NiAs-type chromium antimonide by rSCAN => electronic density of states near the Fermi level (within about 0.2 eV) 0.406 states/eV per atom, average Fermi velocity 5.460 10⁵ m/s, spin polarization near E$_{F}$ 51.19 %, maximum spin magnetic moment on a single atom 3.148 Bohr magnetons [experiment: ordered moment = 2.7 μB (for Cr, 298 K, neutron diffraction)]
tetragonal Cd1 O2 Sn1 [P4/nmm], under 6 GPa by revPBE => electronic density of states near the Fermi level (within about 0.2 eV) 0.186 states/eV per atom
rock-salt TiN [Fm-3m] by GGA-PBE => electronic density of states near the Fermi level (within about 0.2 eV) 0.426 states/eV per atom, average Fermi velocity 6.998 10⁵ m/s, direction-averaged ω$_{p}$ 7.654 eV, bulk resistivity × MFP, directional mean 6.059 10⁻¹⁶ Ω m² [experiment: plasma energy = 7 eV]
hexagonal Rh1 Ru9 [P-6m2], (0001)-plane biaxial strain: -3% by r²SCAN => electronic density of states near the Fermi level (within about 0.2 eV) 0.774 states/eV per atom, strain energy E$_{s}$ 59.32 meV per atom, direction-averaged in-plane stress σ$_{ip}$ (positive for tension) -24.97 GPa
cubic As1 Li1 Rh2 [Fm-3m], under 3 GPa by r²SCAN => electronic density of states near the Fermi level (within about 0.2 eV) 0.525 states/eV per atom, average Fermi velocity 3.021 10⁵ m/s
NiSi2 [Fm-3m], at 12 GPa by GGA-PBE => electronic density of states near the Fermi level (within about 0.2 eV) 0.290 states/eV per atom, average Fermi velocity 6.424 10⁵ m/s, direction-averaged ω$_{p}$ 5.473 eV, bulk resistivity × MFP, directional mean 12.93 10⁻¹⁶ Ω m² [experiment: NiSi2 (Fm-3m) at ambient pressure: plasma energy = 4.6 eV]
fcc La [Fm-3m] by WC => electronic density of states near the Fermi level (within about 0.2 eV) 1.823 states/eV per atom
hexagonal Hf1 Mo1 N2 [P-6m2] by revPBE => electronic density of states near the Fermi level (within about 0.2 eV) 0.640 states/eV per atom
TiPd2Zn [P4/mmm], +2% biaxial strain in the (001) plane by GGA-PBEsol => electronic density of states near the Fermi level (within about 0.2 eV) 0.839 states/eV per atom, average Fermi velocity 3.025 10⁵ m/s, strain energy E$_{s}$ 8.079 meV per atom, direction-averaged in-plane stress σ$_{ip}$ (positive for tension) 5.166 GPa
orthorhombic N2 Ta1 W1 [Pmm2], (100)-plane biaxial strain: -3% by GGA-PBE => electronic density of states near the Fermi level (within about 0.2 eV) 0.400 states/eV per atom, average Fermi velocity 5.510 10⁵ m/s, strain energy E$_{s}$ 48.95 meV per atom, direction-averaged in-plane stress σ$_{ip}$ (positive for tension) -25.33 GPa
monoclinic Hf1 Pt3 Si4 [Pm], ε_[100] = +1.6%, uniaxial by r²SCAN => electronic density of states near the Fermi level (within about 0.2 eV) 0.444 states/eV per atom, strain energy E$_{s}$ 1.817 meV per atom, uniaxial stress (tension positive) 2.214 GPa
tetragonal Au2 In1 Zr2 [P4/mbm] by GGA-PBE => electronic density of states near the Fermi level (within about 0.2 eV) 0.630 states/eV per atom
orthorhombic Ge1 Si3 Ta1 Ti3 [Pmm2] by GGA-PBE => electronic density of states near the Fermi level (within about 0.2 eV) 0.600 states/eV per atom
L12 MnPt3 [Pm-3m] by r²SCAN => electronic density of states near the Fermi level (within about 0.2 eV) 0.716 states/eV per atom, average Fermi velocity 4.743 10⁵ m/s, spin polarization near E$_{F}$ 20.93 %, maximum spin magnetic moment on a single atom 4.044 Bohr magnetons [experiment: ordered moment = 3.64 μB (Cu3Au type, for Mn, ordered state)]
trigonal Cu2 Ir1 [P-3m1] by LDA => electronic density of states near the Fermi level (within about 0.2 eV) 0.707 states/eV per atom
Pd2CuBi [P-6m2], on the lattice of Pd2CuSn by optB88-vdW => electronic density of states near the Fermi level (within about 0.2 eV) 0.468 states/eV per atom, average Fermi velocity 6.317 10⁵ m/s
trigonal Cr1 Mo1 N2 [P-3m1] by PW91 => electronic density of states near the Fermi level (within about 0.2 eV) 0.650 states/eV per atom
hexagonal Cu1 Sn1 [P6/mmm], (0001)-plane biaxial strain: +2.4% by RPBE => electronic density of states near the Fermi level (within about 0.2 eV) 0.435 states/eV per atom, strain energy E$_{s}$ 5.892 meV per atom, direction-averaged in-plane stress σ$_{ip}$ (positive for tension) 1.665 GPa
tetragonal C2 Nb1 Ta1 [P4/mmm], lattice fixed to that of VTaC$_{2}$ by GGA-PBE => electronic density of states near the Fermi level (within about 0.2 eV) 0.305 states/eV per atom, average Fermi velocity 9.122 10⁵ m/s
trigonal Al3 As1 In1 N3 [P3m1], (0001)-plane biaxial strain: +1% by GGA-PBEsol => electronic density of states near the Fermi level (within about 0.2 eV) 0.114 states/eV per atom, strain energy E$_{s}$ 1.746 meV per atom, direction-averaged in-plane stress σ$_{ip}$ (positive for tension) 2.060 GPa
cubic Laves phase SrPd$_{2}$ by r²SCAN => electronic density of states near the Fermi level (within about 0.2 eV) 0.371 states/eV per atom
orthorhombic Nb1 O6 Pb1 Sn1 Zr1 [Imm2], ε_[100] = +1.5%, uniaxial by GGA-PBEsol => electronic density of states near the Fermi level (within about 0.2 eV) 0.277 states/eV per atom, strain energy E$_{s}$ 0.898 meV per atom, uniaxial stress (tension positive) 1.459 GPa
trigonal C1 Ge1 Pb1 Sn1 [P3m1] by r²SCAN => electronic density of states near the Fermi level (within about 0.2 eV) 0.292 states/eV per atom
trigonal Mo1 S3 Se1 Ti1 [P3m1] by r2SCAN+rVV10 (remark: doubtful) => electronic density of states near the Fermi level (within about 0.2 eV) 0.112 states/eV per atom